First-principles data

- full-Heusler Pd2HfGa: DFT (LDA) unit cell dimension a 6.284 Å
- Ba5Nb4O15 (P-3m1): r²SCAN0 (remark: of the electrons alone, at long wavelengths) refractive index n 2.04, n_max − n_min 0.113
- EuWO4 (I41/a): HSEsol ΔHf -2.7 eV per atom
- Mo2S3 (P21/m): DFT-PBEsol ΔHf -0.8 eV per atom [experiment: formation enthalpy = -0.843 eV/atom (monoclinic, 298 K)]
- red bronze KMo3O9 (C2/m, no. 12): PBE+D3 mean atomic volume 14 Å3/atom [experiment: volume = 13.59 Å³/atom (diffraction)]
- Ni2MnIn (Fm-3m): PBE0 net magnetic moment μ 1.5 μ_B/atom [experiment: saturation moment per atom = 1.1 μB]
- A15 V3Si (Pm-3n): revPBE+D3 unit cell dimension a 4.597 Å [experiment: a = 4.706 Å (diffraction)]
- alamosite (PbSiO3): DFT-PBEsol unit cell dimension a 11.202 Å, cell parameter along the b axis 7.046 Å, lattice constant c 12.988 Å, β 119.46 degrees [experiment: a = 11.195, b = 7.037 Å (single crystal, single-crystal X-ray diffraction, on the paper's own axes)]